{"formula": "HgAg₂SiSe₂Te₂", "sg": "No. 42", "xc": "DFT-r2SCAN", "enthalpy of formation [eV atom⁻¹]": -0.22}
{"formula": "InK₂CsCl₆", "sg": "No. 146", "case": "(0001)-plane biaxial strain: +2%", "xc": "B3PW91", "computed minimum direct energy gap [eV]": 5.547}
{"formula": "ScAcNa₂Se₄", "sg": "No. 10", "xc": "DFT-HSE06", "computed bandgap [eV]": 2.58}
{"formula": "PbO", "sg": "No. 87", "measured": "PbO (P4/nmm): smallest direct gap 2.84 eV (300 K, optical absorption)", "xc": "DFT-HSE06", "computed minimum direct energy gap [eV]": 2.385}
{"formula": "Hg₂Mg₂Ca", "sg": "No. 139", "xc": "DFT-r2SCAN", "density [g/cm^3]": 6.597, "average nearest-neighbour interatomic distance [angstrom]": 2.945, "lattice constant a [angstrom]": 4.367, "unit cell dimension c [angstrom]": 12.93, "average of the 5 shortest interatomic distances from the Hg site [angstrom]": 2.839}
{"formula": "ScSeF", "sg": "No. 12", "case": "(001)-plane biaxial strain: +1.5%", "xc": "r²SCAN+D3(BJ)", "V/N [Å3/atom]": 18.0}
{"formula": "Bi₂MgSrCs₂", "sg": "No. 115", "xc": "DFT-PBEsol", "lowest zone-center optical phonon frequency (negative if imaginary) [cm⁻¹]": 39.44}
{"formula": "SrS₄", "sg": "No. 15", "xc": "DFT-PBEsol", "B0 [GPa]": 32}